r²SCAN with spin–orbit coupling predicts that electrons in BiO3Sb [Pnnm] has a thermoelectric power (TEP) at 600 K with doping of 1e+18 per cubic centimetre of -631 uV/K, a thermoelectric power (TEP) at 600 K with doping of 1e+19 per cubic centimetre of -433 uV/K, a thermoelectric power (TEP) at 600 K with doping of 1e+20 per cubic centimetre of -239 uV/K and a thermoelectric power (TEP) at 600 K with doping of 1e+21 per cubic centimetre of -80 uV/K.
r²SCAN+rVV10 predicts that BiMgO2F [P4mm] has a specific heat at constant volume at 298 K of 0.352 J/(g K).
HSE06 with spin–orbit coupling predicts that electrons in monoclinic silver thiocyanate has a thermoelectric power (TEP) at 600 K with doping of 1e+18 per cubic centimetre of -625 uV/K, a thermoelectric power (TEP) at 600 K with doping of 1e+19 per cubic centimetre of -428 uV/K, a thermoelectric power (TEP) at 600 K with doping of 1e+20 per cubic centimetre of -239 uV/K and a thermoelectric power (TEP) at 600 K with doping of 1e+21 per cubic centimetre of -106 uV/K.
r2SCAN meta-GGA predicts that CPrRh3 [Pm-3m] has a ħω_ph at 50% of cumulative ρ(77 K) of 13 meV.
r2SCAN meta-GGA gives AlO(OH) (aluminum oxyhydroxide) [Pmn21] (T = 300 K) a lattice thermal conductivity κ_L of an individual 100 nm crystallite along the a axis of 30 W/(m·K), a grain-interior phonon thermal conductivity parallel to b at 100 nm grain size of 16 W/(m·K) and a κ_L ∥ c (within one 100 nm grain) of 18 W/(m·K).
r2SCAN meta-GGA gives BaHf2O5 [C2/m] a frequency of the strongest IR mode of 231 cm^-1, an absolute infrared intensity of the most intense band of 1000 km/mol, a summed IR intensity ΣI_IR of 8069 km/mol and a highest polar LO phonon frequency of 818 cm^-1.
r2SCAN meta-GGA gives BaZn(SeO4)2 [R-3] an electron polaron coupling constant α of 2.95, an electron polaron binding energy of 121 meV, a m*_pol (electron) of 0.92 mₑ and an average ħω_LO of 39 meV.
r2SCAN meta-GGA gives Li4GeO4 (lithium orthogermanate) [Cmcm] a percent a-axis strain at 1% volumetric strain of 0.32, a percent change in lattice parameter b per 1% change in volume of 0.39 and a per cent change in c-axis length for a unit-cell volume change of 1 per cent of 0.29.
HSE06 with spin–orbit coupling gives electrons in open-framework silicon (Si24) a thermoelectric power (TEP) at 900 K with doping of 1e+18 per cubic centimetre of -618 uV/K, a thermoelectric power (TEP) at 900 K with doping of 1e+19 per cubic centimetre of -439 uV/K, a thermoelectric power (TEP) at 900 K with doping of 1e+20 per cubic centimetre of -244 uV/K and a thermoelectric power (TEP) at 900 K with doping of 1e+21 per cubic centimetre of -86 uV/K.
r2SCAN meta-GGA predicts that L11 CuPt has a frequency of the highest phonon mode of 240 cm^-1, an average phonon frequency ⟨ω⟩ of 141 cm^-1, a Debye temperature from the mean phonon frequency of 271 K, a largest frequency gap in the phonon band structure of 17 cm^-1, a zero-point energy correction of 26.3 meV atom⁻¹ and a specific heat at constant volume at 298 K of 0.185 J/(g K). When it is measured, the Debye temperature is 314 K (from the low-temperature heat capacity, on a sample with 50.44 at.% Pt).
r2SCAN meta-GGA gives Ca2PF [Pmmn] a phonon free energy at 50 K of 39 meV atom⁻¹, a phonon free energy at 100 K of 37 meV atom⁻¹, a phonon free energy at 200 K of 23 meV atom⁻¹, a phonon free energy at 298 K of 0.0 meV atom⁻¹, a phonon free energy at 600 K of -114 meV atom⁻¹ and a phonon free energy at 1000 K of -325 meV atom⁻¹.
r²SCAN+rVV10 gives chalcopyrite cadmium tin arsenide [I-42d] a thermal pressure coefficient along the a axis at room temperature of 0.94 MPa/K, a thermal pressure slope ∂P_th/∂T along b at room temperature of 0.94 MPa/K and a compressive thermal stress along c per unit temperature rise in a fixed cell at room temperature of 0.81 MPa/K.